According to GGA-PBEsol, Al3InO6 in Cm, No. 8 (-0.8% biaxial strain in the (001) plane) has an a-axis length of 10.96 Å, a lattice constant b of 2.946 Å, a c-axis lattice parameter of 6.378 Å, a density of 4.879 g/cc, an average distance from each atom to its closest neighbor of 1.870 Å and a minimum distance from In to its nearest neighbors of 2.011 Å.

Experimentally, CdIn2Se4 (P-42m) has a density of 5.54 g/cm³ (direct experimental density, not x-ray). According to GGA-PBE, spinel CdIn2Se4 in Fd-3m has an a-axis length of 11.57 Å, a density of 5.635 g/cc, an average distance from each atom to its closest neighbor of 2.723 Å, a minimum distance from In to its nearest neighbors of 2.788 Å and a d_max from In to its first coordination shell of 2.788 Å.

Measurements on Ga3Pt2 (P-3m1) find a = 4.22, c = 5.17 Å (D5_13). At the GGA-PBE level, Ga3Pt2 in P-3m1, No. 164 shows an a-axis length of 4.308 Å, a c-axis lattice parameter of 5.293 Å, a density of 11.70 g/cc and an average distance from each atom to its closest neighbor of 2.557 Å.

Experiment gives unstrained Co (hcp, P63/mmc) a = 2.507 Å (bulk). Experiment gives unstrained Co (α, hexagonal, P63/mmc) a density of 8.9 g/cm³. At the GGA-PBEsol level, hcp cobalt (+0.8% biaxial strain in the (0001) plane) shows an a-axis length of 2.474 Å, a c-axis lattice parameter of 3.954 Å, a density of 9.337 g/cc, an average distance from each atom to its closest neighbor of 2.439 Å, a minimum distance from Co to its nearest neighbors of 2.439 Å and a d_max from Co to its first coordination shell of 2.474 Å.

At the DFT-LDA level, a freestanding sheet of SnTiS2Se2 shows an a-axis length of 3.483 Å, a lattice constant b of 6.318 Å, an average distance from each atom to its closest neighbor of 2.479 Å, a distance between the outermost atomic planes of 3.162 Å, a minimum distance from Se to its nearest neighbors of 2.542 Å and a d_max from Se to its first coordination shell of 2.705 Å.

At the GGA-PBE level, FeCu5Ga3Sn in Cmcm shows an a-axis length of 4.318 Å, a lattice constant b of 12.41 Å and a c-axis lattice parameter of 11.19 Å.

At the GGA-PBE level, Co9TiTa2 in P-3m1, No. 164 (+2.4% uniaxial strain along [0001]) shows an a-axis length of 5.089 Å, a c-axis lattice parameter of 6.407 Å, a density of 10.87 g/cc, an average distance from each atom to its closest neighbor of 2.537 Å, a minimum distance from Ti to its nearest neighbors of 2.544 Å and a d_max from Ti to its first coordination shell of 2.573 Å.

According to r²SCAN, PbSi5Ge6 in P3m1, No. 156 has an a-axis length of 3.973 Å, a c-axis lattice parameter of 19.96 Å, a density of 4.768 g/cc, an average distance from each atom to its closest neighbor of 2.430 Å, a minimum distance from Si to its nearest neighbors of 2.382 Å and a d_max from Si to its first coordination shell of 2.426 Å.

According to GGA-PBE, Zr2HfCN2 in I4mm, No. 107 (+0.8% biaxial strain in the (001) plane) has an a-axis length of 3.285 Å, a c-axis lattice parameter of 13.86 Å, a density of 8.902 g/cc, an average distance from each atom to its closest neighbor of 2.290 Å, a minimum distance from Zr to its nearest neighbors of 2.298 Å and a d_max from Zr to its first coordination shell of 2.356 Å.

According to GGA-PBE, SnSiO4 in C2, No. 5 (+1% uniaxial strain along [100]) has an a-axis length of 5.373 Å, a lattice constant b of 9.404 Å, a c-axis lattice parameter of 9.005 Å, a density of 3.078 g/cc, an average distance from each atom to its closest neighbor of 1.708 Å and a minimum distance from Si to its nearest neighbors of 1.622 Å.

At the GGA-PBE level, AlWN2 in P3m1, No. 156 (+1.5% biaxial strain in the (0001) plane) shows an a-axis length of 3.042 Å, a c-axis lattice parameter of 5.754 Å, a density of 8.600 g/cc, an average distance from each atom to its closest neighbor of 1.917 Å, a minimum distance from Al to its nearest neighbors of 1.865 Å and a d_max from Al to its first coordination shell of 1.894 Å.

Experimentally, unstrained NaFeO2 (phase not stated) has a density of 4.05 g/cm³. According to GGA-PBEsol, NaFeO2 (sodium ferrite) in C2/m, No. 12 (-1% uniaxial strain along [001]) has an a-axis length of 5.334 Å, a lattice constant b of 2.955 Å, a c-axis lattice parameter of 5.530 Å, a density of 4.456 g/cc, an average distance from each atom to its closest neighbor of 2.089 Å and a minimum distance from Na to its nearest neighbors of 2.347 Å.

According to GGA-PBEsol, GaB12C2 in R-3m (-1.2% uniaxial strain along [0001]) has an a-axis length of 5.634 Å, a c-axis lattice parameter of 12.62 Å, a density of 3.208 g/cc, an average distance from each atom to its closest neighbor of 1.679 Å, a minimum distance from B to its nearest neighbors of 1.588 Å and a d_max from B to its first coordination shell of 1.876 Å.

At the GGA-PBEsol level, CoFeB2 in Pmc2_1, No. 26 shows an a-axis length of 3.006 Å, a lattice constant b of 3.909 Å, a c-axis lattice parameter of 5.190 Å, a density of 7.428 g/cc, an average distance from each atom to its closest neighbor of 1.951 Å and a minimum distance from Fe to its nearest neighbors of 2.084 Å.

According to r²SCAN, AlSc2P3 in P-6m2, No. 187 (at 2.5 GPa) has an a-axis length of 3.650 Å, a c-axis lattice parameter of 9.309 Å, a density of 3.244 g/cc, an average distance from each atom to its closest neighbor of 2.603 Å, a minimum distance from Al to its nearest neighbors of 2.566 Å and a d_max from Al to its first coordination shell of 2.566 Å.

At the GGA-PBEsol level, WNb2Ta2C5 in R-3m, No. 166 (-1% biaxial strain in the (0001) plane) shows an a-axis length of 3.098 Å, a c-axis lattice parameter of 38.58 Å, a density of 12.30 g/cc, an average distance from each atom to its closest neighbor of 2.193 Å, a minimum distance from Nb to its nearest neighbors of 2.208 Å and a d_max from Nb to its first coordination shell of 2.223 Å.

In experiments on TeF4 (P212121), a = 5.36, b = 6.22, c = 9.64 Å (diffraction, on the paper's own axes) and the density is 4.21 g/cm³. According to PBE+D3(BJ), TeF4 (tellurium tetrafluoride) in P2_12_12_1, No. 19 has an a-axis length of 5.485 Å, a lattice constant b of 5.954 Å, a c-axis lattice parameter of 9.833 Å, a density of 4.211 g/cc and an average distance from each atom to its closest neighbor of 1.962 Å.

At the PBE+U level, ZnFe2K2O4 in C2/c, No. 15 shows an a-axis length of 15.14 Å, a lattice constant b of 6.628 Å, a c-axis lattice parameter of 5.784 Å and a conventional-cell β of 102.8 °.

In experiments on K2S3 (Cmc21), a = 7.309, b = 9.914, c = 7.473 Å (diffraction, on the paper's own axes) and the density is 2.14 g/cm³. According to r²SCAN, K2S3 in Cmc21 has an a-axis length of 7.303 Å, a lattice constant b of 10.03 Å, a c-axis lattice parameter of 7.437 Å, a density of 2.125 g/cc and an average distance from each atom to its closest neighbor of 2.514 Å.

According to GGA-PBEsol, Ru3NbTaTi in Pmm2, No. 25 (-1.5% biaxial strain in the (001) plane) has an a-axis length of 3.003 Å, a lattice constant b of 6.003 Å, a c-axis lattice parameter of 9.893 Å, a density of 11.64 g/cc, an average distance from each atom to its closest neighbor of 2.644 Å and a minimum distance from Ta to its nearest neighbors of 2.627 Å.

At the GGA-PBE level, Zr4HfC2N3 in R-3m, No. 166 (+3.6% uniaxial strain along [0001]) shows an a-axis length of 3.252 Å, a c-axis lattice parameter of 41.57 Å, a density of 7.974 g/cc, an average distance from each atom to its closest neighbor of 2.307 Å, a minimum distance from C to its nearest neighbors of 2.316 Å and a d_max from C to its first coordination shell of 2.317 Å.

Experimentally, NaH4BO4 (P21/c) has a = 6.143 Å (X-ray diffraction, on the paper's own axes). Experimentally, NaH4BO4 (triclinic, P-1) at ambient pressure has a density of 1.905 g/cm³ (298 K). At the PBE+D3(BJ) level, NaH4BO4 in P21/c (at 2 GPa) shows an a-axis length of 6.044 Å, a lattice constant b of 10.01 Å, a c-axis lattice parameter of 5.826 Å, a density of 2.088 g/cc, an average distance from each atom to its closest neighbor of 1.167 Å and a minimum distance from Na to its nearest neighbors of 2.259 Å.

At the DFT-LDA level, Al2Ga2In3P7 in R3m, No. 160 (+2.4% biaxial strain in the (10-10) plane) shows an a-axis length of 3.931 Å, a c-axis lattice parameter of 69.66 Å, a density of 3.955 g/cc, an average distance from each atom to its closest neighbor of 2.405 Å, a minimum distance from Al to its nearest neighbors of 2.377 Å and a d_max from Al to its first coordination shell of 2.428 Å.

At the r²SCAN level, a freestanding sheet of SnGeS2Se2 shows an a-axis length of 3.634 Å, a lattice constant b of 6.297 Å, an average distance from each atom to its closest neighbor of 2.518 Å, a distance between the outermost atomic planes of 3.167 Å, a minimum distance from Ge to its nearest neighbors of 2.481 Å and a d_max from Ge to its first coordination shell of 2.551 Å.

At the GGA-PBEsol level, BiSbO4 in P21/c (-4.5% biaxial strain in the (001) plane) shows an a-axis length of 5.486 Å, a lattice constant b of 8.195 Å, a c-axis lattice parameter of 7.925 Å, a density of 7.687 g/cc, an average distance from each atom to its closest neighbor of 2.008 Å and a minimum distance from O to its nearest neighbors of 1.904 Å.

According to GGA-PBEsol, TiCrN2 in P-3m1 (-0.5% biaxial strain in the (0001) plane) has an a-axis length of 2.940 Å, a c-axis lattice parameter of 14.15 Å, a density of 6.013 g/cc, an average distance from each atom to its closest neighbor of 2.054 Å, a minimum distance from Ti to its nearest neighbors of 2.079 Å and a d_max from Ti to its first coordination shell of 2.096 Å.

According to GGA-PBE, ReWO6 in P4/mmm, No. 123 has an a-axis length of 3.813 Å, a c-axis lattice parameter of 7.631 Å, a density of 6.973 g/cc, an average distance from each atom to its closest neighbor of 1.899 Å and a d_max from Re to its first coordination shell of 1.907 Å.

At the GGA-PBEsol level, TiHfSr2O6 in Amm2, No. 38 (-3% uniaxial strain along [010]) shows an a-axis length of 7.969 Å, a lattice constant b of 5.525 Å, a c-axis lattice parameter of 5.795 Å, a density of 6.477 g/cc, an average distance from each atom to its closest neighbor of 2.072 Å and a minimum distance from Sr to its nearest neighbors of 2.673 Å.

Measurements on Y2Si2O7 (C2/m) find a = 6.873, b = 8.97, c = 4.718 Å (298 K, on the paper's own axes). Measurements on unstrained Y2Si2O7 (keiviite, monoclinic, thortveitite group, C2/m) find a density of 4.05 g/cm³. According to GGA-PBE, beta-yttrium pyrosilicate in C2/m, No. 12 (+1.5% uniaxial strain along [010]) has an a-axis length of 6.901 Å, a lattice constant b of 9.201 Å, a c-axis lattice parameter of 4.751 Å, a density of 3.899 g/cc, an average distance from each atom to its closest neighbor of 1.758 Å and a minimum distance from Y to its nearest neighbors of 2.266 Å.

According to GGA-PBE, MoW5N6 in P-6m2, No. 187 (at 5 GPa) has an a-axis length of 2.856 Å, a c-axis lattice parameter of 17.36 Å, a density of 14.88 g/cc, an average distance from each atom to its closest neighbor of 2.182 Å, a minimum distance from W to its nearest neighbors of 2.152 Å and a d_max from W to its first coordination shell of 2.203 Å.

According to PBE+D3(BJ), SnGeSb4Te8 in Cm, No. 8 (-1.5% biaxial strain in the (100) plane) has an a-axis length of 27.87 Å, a lattice constant b of 4.220 Å, a c-axis lattice parameter of 7.316 Å, a density of 6.584 g/cc, an average distance from each atom to its closest neighbor of 2.967 Å and a minimum distance from Sn to its nearest neighbors of 2.961 Å.

At the GGA-PBEsol level, Tl2Ba in P6_3/mmc, No. 194 shows an a-axis length of 5.257 Å, a c-axis lattice parameter of 8.349 Å, a density of 9.077 g/cc and an average distance from each atom to its closest neighbor of 3.246 Å.